First-principles data

Compound & Symmetry & Case & Functional & Remark & Result & measured \\
\hline
FeAl$_4$N$_5$ & I$\bar{4}$ & - & r2SCAN & - & bulk modulus K 203 GPa & - \\
TaNb6Al & Pmm2 & (201) surface & r2SCAN & - & specific surface energy 2.37 J/m2 & - \\
(10$\bar{1}$1) Pb$_3$Bi$_3$InTe$_8$ surface & R$\bar{3}$m & - & r2SCAN+rVV10 & - & specific surface energy 0.28 J/m2 & - \\
YAu$_8$Sc$_7$S$_{16}$ & Pm & gap: HSE06, wavelength: 589, thickness: 500 & r2SCAN with independent particles and HSE06's gap, at 589 nm & - & index of refraction at λ = 589 nm (if hν is below the direct bandgap) 3.05; Δn at 589 nm (for hν < direct E$_g$) 0.402 & - \\
TaSe$_3$ (tantalum triselenide) & P2$_1$/m & nonmagnetic calculation & optB86b-vdW & - & density 8.12 g/cc; total DOS at the Fermi energy 0.268 per eV per atom & - \\
Li2Pt3 & R-3m & - & r2SCAN & - & atomic volume 14.0 Å³ per atom & - \\
TlCuO & I4$_1$/a & - & r2SCAN+U & - & atomic volume 19.2 Å³ per atom & - \\
Ag$_2$Ni$_3$Mn$_3$FePt(AsO$_4$)$_2$(PO$_4$)$_4$ & C2 & temperature: 300 & Boltzmann equation in r2SCAN+U & - & average frequency-normalised phonon broadening at 300 K at the r2SCAN+U level 3.3 %; wave-like tunneling fraction of the lattice thermal conductivity at 300 K from the Boltzmann transport equation with r2SCAN+U 41.43 % & - \\
YFe3RhAs12 & P2/c & - & r2SCAN & - & magnetic moment per atom 0.00 μ_B/atom & - \\
HfMo$_2$O$_8$ (hafnium molybdate) & P$\bar{3}$m1 & - & optB86b-vdW & - & density 4.70 g/cc; decomposition energy ΔE$_d$ (compound minus competing phases) 17 meV/atom & - \\
Cs$_3$ScSi$_2$O$_6$F$_2$ & P$\bar{3}$m1 & - & r2SCAN & without LO-TO splitting & maximum zone-center phonon frequency (no LO-TO splitting) 962 cm^-1 & - \\
Zn$_2$Ga$_4$O$_7$F & R3m & - & r2SCAN & - & magnetic moment per atom 0.00 μ_B/atom & - \\
Ca$_2$ZnAs$_2$ & Cmc2$_1$ & - & HSE06 & - & computed energy band gap 1.59 eV & - \\
Ta$_9$Os$_8$AuSn$_3$Sb$_6$ & P31m & - & r2SCAN & - & density 13.65 g/cc; decomposition energy ΔE$_d$ (compound minus competing phases) 27 meV/atom; crystal binding energy relative to isolated atoms 6.40 eV/atom & - \\
Rb2Mo3O9(TeO3) & P31c & - & r2SCAN & - & bulk modulus K 48 GPa & - \\
AgPd$_2$Al$_5$O$_{10}$H$_2$ & R$\bar{3}$m & - & r2SCAN & - & formation enthalpy -2.31 eV/atom & - \\
NaBi2Sb3O11 & Pn-3 & - & r2SCAN & - & modulus of rigidity (G) 60 GPa; Young's modulus E 155 GPa & - \\
beta-yttrium disilicate & C2/m & temperature: 300 & r2SCAN & - & c-axis phonon thermal conductivity κ$_{ph}$ at T = 300 K (Boltzmann transport equation, r²SCAN meta-GGA) 8.18 W/(m K) & thermal conductivity = 6.3 W/(m K) (polycrystal, 295 K, steady-state thermoreflectance) \\
AgCdBS$_3$ & Cc & - & r2SCAN+rVV10 & - & density 4.66 g/cc; decomposition energy ΔE$_d$ (compound minus competing phases) 38 meV/atom; crystal binding energy relative to isolated atoms 3.79 eV/atom & - \\
NaLiSn$_2$Te$_3$ & R3m & - & HSEsol & - & computed E$_g$ (direct) 1.24 eV; computed E$_g$ (with SOC) 1.00 eV; density 5.05 g/cc; decomposition energy ΔE$_d$ (compound minus competing phases) 77 meV/atom & - \\
CrTi2VO5N & P1 & - & r2SCAN & - & modulus of rigidity (G) 101 GPa; Young's modulus E 264 GPa & - \\
Ni$_3$ZnAl$_2$ & P4/mmm & - & r2SCAN & - & bulk modulus K 174 GPa & - \\
CaLaTiMoO$_6$ & P2$_1$ & - & r2SCAN+U & - & density 5.63 g/cc; decomposition energy ΔE$_d$ (compound minus competing phases) -1 meV/atom & - \\
calcite-type chromium borate & - & temperature: 300, grain: 20 & Boltzmann equation in r2SCAN & without scattering by spins & mean κ$_{lat}$ at T = 300 K obtained by solving the phonon Boltzmann equation with r2SCAN force constants 49.01 W/(m K); r2SCAN BTE phonon thermal conductivity κ$_{ph}$ in the direction of poorest heat conduction at 300 K 45.52 W/(m K); κ$_L$ anisotropy (max/min) at 300 K from the r²SCAN phonon BTE 1.12; r2SCAN orientationally averaged lattice thermal conductivity κ$_{lat}$ for 20 nm grains at 300 K 13.1 W/(m K) & - \\